Within r²SCAN+rVV10, Pb7ZrSn8Te16 (No. 12) is found to have an energy of formation of -0.4 eV/atom. BiVO4 (Pbcn) (gap: HSE06, wavelength: 589, thickness: 500) was studied in HSE06 (with r²SCAN's spin-orbit coupling added), where its calculated band gap with spin-orbit coupling equals 3.57 eV and its calculated excess of the least direct gap over the band gap with spin-orbit coupling equals 0.00 eV. A neutral vacancy on the Se sublattice (VSe) in In6Se3S2 (No. 166) was studied in r²SCAN+rVV10, where its change of the net moment by a vacancy equals 0.00 μB. In3AlO6 (No. 148) was studied in hybrid DFT (HSE06), where its calculated least direct gap equals 3.53 eV, its density equals 6.60 g/cm³ and its energy above competing phases equals 26 meV/atom. A (011) slab of CsBaI3 (No. 63) was studied in r²SCAN+rVV10, where its surface energy equals 0.2 J/m2. Within hybrid DFT (HSE06), Ga2Si2O7 (No. 15) is found to have a calculated least direct gap of 5.98 eV and a calculated band gap with spin-orbit coupling of 5.98 eV. The (001) surface of MgPTe3 (C2/m) was studied in r²SCAN+rVV10, where its surface energy equals 0.1 J/m2. Zr4Zn2O (No. 227) was studied in DFT (r2SCAN), where its energy of formation equals -1.1 eV/atom. Within DFT (r2SCAN), SmCuO2 (R-3m) is found to have an energy of formation of -2.5 eV/atom. Bi3Al5O12 (Ia-3d) was studied in PBE0, where its volume equals 11 Å³/atom. LaLuIr4 (No. 216) was studied in DFT (r2SCAN), where its root-mean-square Fermi velocity equals 2.60 10⁵ m/s, its plasma frequency along a equals 2.20 eV, its plasma frequency along b equals 2.20 eV and its plasma frequency along c equals 2.20 eV. Within DFT (r2SCAN), a (311) slab of NbIr (No. 51) is found to have a work function of 4.4 eV. Mg16W7MoO40 (No. 42) was studied in r²SCANh, where its net moment equals 0.0 μB/atom. Within an optimally tuned hybrid (PBE-based), ZnBeSi2N4 (I-4) is found to have a tuned share of exact exchange at short range of 26.8 % and a spread of the Wannier function that it's tuned on of 1.35 Å². Within r²SCAN+rVV10, Ag3SiTe4 (No. 121) is found to have a volume of 30 Å³/atom. A (111) slab of Ho2NiSi3 (No. 69) was studied in the study of adsorption in HSE06+D4 (starting from r²SCAN's structures), where its adsorption energy of H by HSE06+D4 equals -0.52 eV, its adsorption energy of CH3 by HSE06+D4 equals 0.01 eV and its adsorption energy of H less that of CH3 by HSE06+D4 equals -0.53 eV. Within DFT (r2SCAN), CoCu3Al6 (No. 156) is found to have a density of 4.82 g/cm³, an energy above competing phases of -11 meV/atom, a cohesive energy of 4.11 eV/atom and a states at Fermi level of 0.17 per eV per atom. Within evGW0 from r²SCAN, Ag2HgSiSeS3 (No. 8) is found to have a least direct gap by evGW0 of 1.74 eV. Within DFT (r2SCAN), a (110) slab of Ti8O2N3 (No. 12) is found to have a work function of 3.6 eV. Experimentally, CrPSe3 (C2/m) has an ordered moment of 3.2 μB (for Cr, 25 K, neutron powder diffraction). Within r²SCAN+rVV10, CrPSe3 (No. 12) (remark: the magnetic order is undecided) is found to have a largest atomic moment of 2.87 μB and a magnetisation of 0.32 T. The (010) surface of Li2ZnGeO4 (Pc) was studied in DFT (r2SCAN) (remark: on (010), next to O and Zn), where its barrier to splitting adsorbed H2 in r2SCAN equals 0.32 eV, its barrier to splitting gaseous H2 in r2SCAN equals 0.17 eV, its energy of H2's fragments side by side in r2SCAN equals -0.33 eV and its transition-state energy for splitting H2 in r2SCAN equals 0.17 eV. B2 ScCu (No. 221) was studied in DFT (r2SCAN), where its energy of the cheapest swap of two unlike atoms equals 2.13 eV. antifluorite Mg2Pb was studied in DFT (r2SCAN), where its net moment equals 0.0 μB/atom. Within DFT (r2SCAN), interstitial Ga in Sc5Si3 (P63/mcm) is found to have a binding energy of one added Ga atom of -0.54 eV, a volume that one added Ga atom takes up of 18.3 Å³ and a change of the cell's net moment with one Ga atom added of 0.00 μB. Pu2Ni2In (No. 127) was studied in DFT (r2SCAN), where its density equals 12.06 g/cm³, its energy above competing phases equals 14 meV/atom, its cohesive energy equals 3.98 eV/atom and its states at Fermi level equals 0.90 per eV per atom. BaMg2Au3 (No. 191) was studied in DFT (r2SCAN), where its net moment equals 0.0 μB/atom. Within r²SCAN+rVV10, Zr3CBi (No. 63) is found to have a shear modulus of 68 GPa and a Young's modulus of 174 GPa. Within r²SCAN+rVV10, BiHgO3 (No. 167) is found to have a shear modulus of 48 GPa and a Young's modulus of 129 GPa. The (001) surface of Cu2NiO3 (Pmmn) was studied in DFT (r2SCAN), where its surface energy equals 0.8 J/m2. Ca2ZrO4 (Pbam) was studied in DD-r²SCANH with spin-orbit coupling, where its excess of the least direct gap over the band gap by DD-r2SCANH equals 0.00 eV. MgGaAlS4 (No. 82) was studied in DFT (r2SCAN), where its volume equals 22 Å³/atom. Within DFT (r2SCAN), Fe2CoB2 (No. 65) is found to have a volume of 9 Å³/atom.